First-principles data

* monoclinic B₄P₂AsSb (space group Cm, monoclinic): PET-MAD-S 1.6 (machine-learned potential) Debye temperature from elastic constants 710.7 K
* rock-salt ZrN (space group Fm-3m): PET-OMat-S (machine-learned potential) average volume per atom 12.1 Å^3/atom [observed: volume = 11.99 Å³/atom (diffraction)]
* tetragonal ZnNi₄ (space group I4/m, tetragonal), (1 0 1) face, film thickness 8.9 Å: r²SCAN surface energy σ 2.44 J m-2
* orthorhombic ReUB₄ (space group Cmmm, orthorhombic), Hf_U, 1-in-4 replacement: HSE substitution energy 0.00 eV
* rhombohedral Cu₂Pt₂Co (space group R3m, rhombohedral), (112̄0) face, film thickness 4.0 Å: HSE vacuum work function 4.44 eV
* tetragonal FeRuCaSi₂ (space group I4̄m2, tetragonal): r²SCAN+rVV10 (remark: doubtful: the cells may be in different spin or electronic states, so their differences needn't come from the stated change) D(E) averaged from about 0.4 eV below to about 0.4 eV above EF 0.680 states/eV per atom
* tetragonal NbHf₂Ge (space group P4/mmm, tetragonal), (1 1 0) face, film thickness 9.8 Å: r²SCAN D(E) averaged from about 0.2 eV below to about 0.2 eV above EF 0.763 states/eV per atom
* rhombohedral MnB₂TiO₆ (space group R3̄, rhombohedral): r²SCAN maximum site-projected spin moment 4.407 Bohr magnetons
* monoclinic Au₅Sr₄Ge₃ (space group Cm, monoclinic), Zn_Au (site 4 of 5), 1-in-15 replacement: SOGGA (remark: doubtful: it includes the strain energy of another functional's geometry) substitution energy 0.39 eV
* monoclinic AgNCO (space group P2₁/m, monoclinic), Br_O, 1-in-8 replacement: r²SCAN+D3(BJ) substitution energy 0.59 eV
* cubic CoLaSrH₆ (space group F4̄3m, cubic): PBEsol+SOC magnetic moment 0.06 μB per atom
* trigonal TiLi₂N₂ (space group P3̄m1, trigonal), (112̄0) face, film thickness 7.6 Å: LDA theoretical smallest direct gap 0.884 eV